Calculated properties

Formula  Space group  Case  measured  Theory  Remark  Result
Sc2PBr  P4/mmm  -  -  DFT-LDA  -  volume 17.5 Å³/atom
PbZnSTe  P4/mmm  at 1 GPa  -  GGA-PBEsol  -  calculated band gap 0.00 eV
Ta3Al5  Pmmm  +2.4% biaxial strain in the (010) plane, other dimensions held  -  LAK  -  density of states within about 0.2 eV of the Fermi level 0.434 states/eV per atom
Au3Cu5Sb8  P-3m1  -  -  SevenNet-0 (machine-learned potential)  -  bulk modulus 82 GPa
NbPtSe4  P2/m  -  -  PET-OMat-S (machine-learned potential)  doubtful: it includes the strain energy of another functional's geometry  energy of formation -0.45 eV/atom
β-BiI  C2/m  +1.2% biaxial strain in the (100) plane  unstrained BiI (C2/m): band gap = 0.09 eV (ARPES)  r2SCAN+D3(BJ)  -  calculated smallest direct gap 0.816 eV
CdPbSeTe  P3m1  -  -  GGA-PBE  -  density 5.640 g/cm³; mean distance to the nearest neighbour 2.807 Å; lattice constant a 4.736 Å; lattice constant c 7.975 Å; mean distance from the Pb site to its 4 nearest neighbours 3.026 Å
AgCuS2  P21/c  +0.75% biaxial strain in the (001) plane  -  PET-OMat-S (machine-learned potential)  doubtful: it relaxed to a cell whose proportions differ from the given one's by over 8%  volume 18.9 Å³/atom
Al3P2As  I-4m2  -  -  rev-vdW-DF2  -  transverse speed of sound in a polycrystal 4.000 km/s; elastic Debye temperature 475.5 K
SrPbZr2O6  Pmm2  -  -  HSE06@PBE  -  calculated smallest direct gap 4.856 eV
CuMo  Cmmm  on the lattice of TiMo  -  GGA-PBE  -  calculated band gap 0.00 eV
beta-InSe  P6_3/mmc  -  band gap = 1.27 eV (300 K, optical absorption)  HSE06@PBE  -  calculated band gap 0.98 eV
SiSe2  P6_222  -  SiSe2 (Ibam): volume = 28.28 Å³/atom (diffraction)  GGA-PBE  -  volume 32.6 Å³/atom
ordered WS1.5Se0.5  P3m1  -  -  DFT-LDA  doubtful  density of states within about 0.4 eV of the Fermi level 0.377 states/eV per atom
TiO2-II  -  +2% biaxial strain in the (100) plane  unstrained TiO2 (P42/mnm): volume = 10.41 Å³/atom (diffraction)  PET-MAD-S 1.6 (machine-learned potential)  -  volume 10.4 Å³/atom
ordered Ba0.5Sr0.5RuO3  Imm2  -2.4% biaxial strain in the (001) plane  -  GGA-PBE  -  net moment 0.38 μB/atom
ordered Hf0.5Zr0.5O2  C2/m  -  -  GGA-PBE  -  energy of formation -3.47 eV/atom
ordered In0.5Ga0.25Al0.25N  Pm  -  -  GGA-PBEsol  -  volume 13.1 Å³/atom
RhCo  P3m1  P3m1 order with 38% unlike pairs  -  GGA-PBEsol  -  density of states within about 0.4 eV of the Fermi level 1.321 states/eV per atom; spin polarisation near the Fermi level -16.81 %; largest spin moment on one atom 1.780 μB; energy relative to the P63/mmc order -4.126 meV/atom
HfTa3Cr2C6  C2  spins ferromagnetic  -  GGA-PBEsol  -  lattice constant a 5.400 Å; lattice constant b 9.163 Å; lattice constant c 5.400 Å; density 11.83 g/cm³; mean distance to the nearest neighbour 2.147 Å; β of the conventional cell 109.5 °
ordered Hf0.25Ti0.75O2  Immm  +1.5% uniaxial strain along [010]  -  GFN1-xTB (tight binding)  doubtful  mean electron mass 1.99 m_e
FeBi2Se4  -  sheet  -  revPBE  -  calculated band gap 0.00 eV
Hg6ZnSeTe6  R3m  -1% uniaxial strain along [0001]  -  GGA-PBEsol  -  energy relative to the unstrained cell 0.601 meV/atom; uniaxial stress, positive in tension -0.569 GPa
La2Ag4TlCd  P4/mmm  -  -  r²SCAN  -  lowest optical phonon at the zone centre (negative if imaginary) -34.16 cm⁻¹
rock-salt VC  Fm-3m  -  volume = 9.14 Å³/atom (diffraction)  GFN1-xTB (tight binding)  -  volume 8.8 Å³/atom
ordered Sn0.125Si0.875C  P3m1  -1.2% biaxial strain in the (0001) plane  -  GGA-PBEsol  -  calculated smallest direct gap 2.245 eV
Ba3Sc2O5F2  I4/mmm  -  -  GGA-PBEsol  -  mean electron mass 0.73 m_e
SnSeN2S  I-4m2  -1% uniaxial strain along [110]  -  WC  -  energy relative to the unstrained cell 0.384 meV/atom; uniaxial stress, positive in tension -1.004 GPa
zinc-blende GaN  F-43m  at 8 GPa  GaN (zincblende, F-43m) at ambient pressure: static permittivity = 9.3  GGA-PBEsol  -  static permittivity 9.9
Ga6AlInP8  Pm  -0.8% uniaxial strain along [010]  -  GGA-PBE  -  volume 21.4 Å³/atom
CaCdC2O6  R-3  +1% biaxial strain in the (10-10) plane  -  GGA-PBEsol  -  mean electron mass 0.85 m_e
In2GaYN4  Pm  at 3 GPa  -  GGA-PBEsol  -  volume 14.6 Å³/atom